Simulation summary

Ta4Rh3Au5 (Cm) was studied in r2SCAN-L, where its cell volume per atom equals 16.7 A^3/atom.
Within HSE06 hybrid DFT, Hf2N2Se (P63/mmc) (+1.5% biaxial strain in the (0001) plane, other dimensions held) is found to have a theoretical energy gap of 1.47 eV.
Within HSE06 hybrid DFT, monoclinic Ga2Ag2STe3 (C2) (at 4.5 GPa) is found to have a longest Ga bond length in the first coordination shell of 2.580 Å and a volume strain εV of -8.079 %.
tetragonal RhMoHfTa (P4mm) was studied in optB88-vdW, where its theoretical energy gap equals 0.00 eV.
orthorhombic SnCs2Br2Cl2I2 (Fmmm) was studied in rVV10 (remark: doubtful: it includes the strain energy of another functional's geometry), where its E_f equals -1.50 eV/atom.
Within rev-vdW-DF2, tetragonal ZnAg2GeS4 (I-42m) is found to have a theoretical energy gap of 0.34 eV. In the lab, ZnAg2GeS4 (I-42m) shows a band gap of 2.5 eV (tetragonal).
monoclinic CoAgS2 (C2/m) was studied in r2SCAN meta-GGA (remark: doubtful), where its CBM effective mass equals 0.43 m_0.
Within DFT (PBEsol), tetragonal Ni2CoGe3 (P4/mmm) is found to have a magnetic moment of 0.08 μB per atom.
Within MACE-MPA-0 (machine-learned potential), tetragonal CuFe2MnN (P4/mmm) is found to have a bulk modulus K of 175 GPa.
orthorhombic AlO (Immm) (on the lattice of GaO) was studied in DD-r2SCANH, where its theoretical energy gap equals 4.13 eV.
tetragonal CuCo4Y5 (P4/mmm) (on the lattice of Sc5Co4Cu) was studied in HSE06 hybrid DFT, where its theoretical energy gap equals 0.00 eV.
cubic GaMg3C (Pm-3m) was studied in r2SCAN meta-GGA, where its E_f equals 0.09 eV/atom.
monoclinic Ga2Cu2SSe3 (C2) was studied in HSEsol, where its theoretical energy gap equals 1.59 eV. In experiments on CuGaS0.5Se1.5 (alloy, I-42d), the band gap is 1.87 eV (experimental value quoted from Samanta).
Within DFT-LDA, monoclinic CdI2Cl (C2) is found to have a directionally averaged hole effective mass (harmonic mean) of 0.735 m_0, a polycrystalline shear modulus in the Voigt-Reuss-Hill approximation of 3.43 GPa, an E_VRH of 9.38 GPa, an ω_max(Γ) of the simulation cell of 239.7 1/cm, a Poisson's ratio from the Hill-averaged bulk and shear moduli of 0.366 and a longitudinal sound velocity vl (polycrystalline) of 1.865 km/s.
orthorhombic TiSiC2 (Pmn21) was studied in DFT (PBEsol), where its bulk modulus K equals 189 GPa.
Within DFT (PBEsol), YScSb2 (R-3m) (remark: without LO-TO splitting) is found to have an ω_max(Γ) of 227 1/cm.
rhombohedral Zn3RbCs2H9 (R-3m) was studied in MACE-MPA-0 (machine-learned potential) (remark: without LO-TO splitting), where its ω_max(Γ) equals 1311 1/cm.
Within DFT (PBEsol), tetragonal K2CsOCl (P4/mbm) (on the lattice of RbK2OCl) (remark: doubtful) is found to have a one-third of the trace of the high-frequency dielectric tensor of 3.089 and a directionally averaged long-wavelength refractive index of 1.758.
NiAs-type PtSn (P63/mmc) (+1.5% biaxial strain in the (0001) plane) was studied in HSE06 hybrid DFT (remark: without LO-TO splitting), where its ω_max(Γ) equals 196 1/cm.
2H-WSe2 (at 1.5 GPa) was studied in r2SCAN+D3(BJ), where its volume strain εV equals -2.972 %.
Within r2SCAN+rVV10, CaScCo2Pb2 (P-3m1) is found to have an E_f of -0.18 eV/atom.
Rb2NaZrOF5 (I4mm) was studied in DFT (PBEsol), where its bulk modulus K equals 39 GPa.
triclinic Sn2PbZnP3Sb (P1) was studied in r2SCAN meta-GGA, where its cell volume per atom equals 27.5 A^3/atom.
rhombohedral CuRu2 (R32) (on the lattice of Ru2Pt) was studied in HSE06 hybrid DFT, where its theoretical energy gap equals 0.00 eV.
Cs3LaSc2S6 (Cm) was studied in PET-MAD-S 1.6+D3(BJ) (machine-learned potential), where its E_f equals -2.12 eV/atom.
monoclinic TiPbO3 (P21/m) (+1.5% biaxial strain in the (100) plane) was studied in DD-PBE0+SOC, where its theoretical energy gap equals 4.25 eV.
rhombohedral Ge3Te4 (R-3m) was studied in rVV10, where its lowest zone-centre optic mode frequency (negative when imaginary) equals 18.75 1/cm.
tetragonal HgAg2GeSe4 (I-4) was studied in optB88-vdW, where its E_f equals -0.16 eV/atom.
hexagonal InZnHf (P63/mmc) was studied in MACE-MPA-0 (machine-learned potential) (remark: without LO-TO splitting), where its ω_max(Γ) equals 205 1/cm.
Within r2SCAN meta-GGA, TiCu2Al (Fm-3m) (+3% uniaxial strain along [110]) is found to have a ρ of 6.189 g cm⁻³, an avg. NN distance rNN of 2.578 Å, a shortest Cu–X distance (X in the first shell) of 2.576 Å, a longest Cu bond length in the first coordination shell of 2.628 Å and an average lateral strain of -0.810 %.
Within PET-OMAD-S (machine-learned potential), tetragonal GaAlNa2S4 (I-4) is found to have a cell volume per atom of 22.4 A^3/atom.
Within r2SCAN meta-GGA, zinc-blende CdSe (F-43m) is found to have a lattice thermal conductivity (κxx + κyy + κzz)/3 at 300 K of 8.723 W/m·K and an average κL at 300 K (isotopically pure) of 9.038 W/m·K. Experiment gives CdSe (P63mc) a thermal conductivity of 9 W/(m K) (295 K).